Simulation summary

r2SCAN meta-GGA predicts that Ta2CrMn2V (C2/m, monoclinic) (remark: doubtful) has a volume of 14.0 Å³/atom.
PBEsol+SOC gives TaVPt6 (Cmmm, orthorhombic) (remark: doubtful: it includes the strain energy of another functional's geometry) an energy of mixing from VPt3 and TaPt3 in the I4/mmm structure of 5.701 meV/atom.
MACE-MPA-0 (machine-learned potential) gives BaSrGe2O6 (Fm-3m) a volume of 12.0 Å³/atom.
vdW-DF2 gives SrLaCu2P2 (P-3m1, trigonal) a calculated band gap of 0.00 eV.
Experiment gives KTaO3 (cubic perovskite, Pm-3m) a Debye temperature of 594 K (from elastic constants). r2SCAN meta-GGA predicts that KTaO3 (R-3, rhombohedral) has a transverse speed of sound in a polycrystal of 2.519 km/s and an elastic Debye temperature of 337.9 K.
HSE06 hybrid DFT predicts that AlB4N5 (I-4, tetragonal) (8 GPa) has a calculated smallest direct gap of 6.190 eV.
HSE06 hybrid DFT predicts that Cd5S2Se3 (R3m) (-0.5% biaxial strain in the (0001) plane) has a calculated smallest direct gap of 1.526 eV, an energy relative to the unstrained cell of 0.400 meV/atom and a mean in-plane stress, positive in tension of -0.467 GPa.
In the lab, WO2 (P21/c) shows a volume of 11.09 Å³/atom (diffraction). SevenNet-l3i5 (machine-learned potential) gives WO2 (Fm-3m) a volume of 11.0 Å³/atom.
r2SCAN meta-GGA predicts that ZrPt2Cu (I4/mmm, tetragonal) has a resistivity from phonons at 300 K (in the basal plane) of 14.53 μΩ cm, a resistivity from phonons at 300 K (along c) of 7.274 μΩ cm, an electron-phonon coupling constant λ of 0.204 and an electrons' mean free path at 300 K of 13.11 nm.
HSEsol predicts that Zr4AsN2S (P-6m2) has a density of states within about 0.2 eV of the Fermi level of 0.331 states/eV per atom.
As measured, ScAuSn (F-43m) has a volume of 22.04 Å³/atom (diffraction). r2SCAN meta-GGA predicts that half-Heusler ScAuSn (F-43m, cubic) has a volume of 22.6 Å³/atom.
r2SCAN meta-GGA gives Ta3Pd2 (I4/mmm, tetragonal) (-2% (001) biaxial strain) a lowest optical phonon at the zone centre (negative if imaginary) of 103.2 cm⁻¹.